compound	symmetry	system	expt.	method	remark	result
YCu3AsP	No. 156	superlattice, 1/1 stacking	-	WC	doubtful: it includes the strain energy of another functional's geometry	ΔE_f -0.56 eV atom⁻¹
SrSnN2	No. 122	-	-	PET-OMat-S (machine-learned potential)	-	c11 202.5 GPa; c12 59.06 GPa; c13 57.00 GPa; c33 74.84 GPa; c44 49.03 GPa; max. Γ phonon freq. (computed cell) 622.8 cm⁻¹
RbBrF	No. 139	-	-	PBEsol	-	conduction-band effective mass 1.03 m₀
Ta4MoWFe2	P4/mmm	1 + 1 superlattice	-	PBEsol	-	magnetic moment per atom 0.15 μB per atom
β-elemental tin	-	-	volume 27.06 Å³/atom (298 K, diffraction)	PBEsol	-	volume 26.9 Å³ per atom
Ti2TaMoCu2	No. 99	superlattice, 1/1 stacking	-	SevenNet-l3i5 (machine-learned potential)	-	Voigt–Reuss–Hill shear modulus 42.05 GPa; Young's modulus (Voigt–Reuss–Hill average) 116.3 GPa; max. Γ phonon freq. (computed cell) 267.9 cm⁻¹; Poisson's ratio (Hill) 0.383; longitudinal sound velocity v_l (polycrystalline) 4.963 km s⁻¹; transverse sound velocity v_t of the polycrystalline aggregate 2.161 km s⁻¹
Ba2CPNIBr	No. 8	superlattice, 1/1 stacking	-	LDA	-	ΔE_f -1.41 eV atom⁻¹
Ti2FeIr	No. 225	-	-	optPBE-vdW	-	volume 14.3 Å³ per atom
CeZrS4	No. 129	superlattice, 2/2 stacking	-	r2SCAN	-	theoretical density 4.552 g cm⁻³; mean NN distance 2.747 Å; cell parameter a 4.513 Å; c 12.88 Å; Ce–neighbour distance averaged over the 8 closest atoms 2.816 Å; Zr–neighbour distance averaged over the 8 closest atoms 2.729 Å
Cu3FeSe4	No. 215	-	-	r2SCAN	-	magnetic moment per atom 0.38 μB per atom
TaPt3	No. 187	-	-	mBEEF	-	average DOS within approximately ±0.4 eV of the Fermi level 0.686 states/eV per atom
MgZnC3	P2/m	1 + 1 superlattice	-	HSE06	-	volume 12.3 Å³ per atom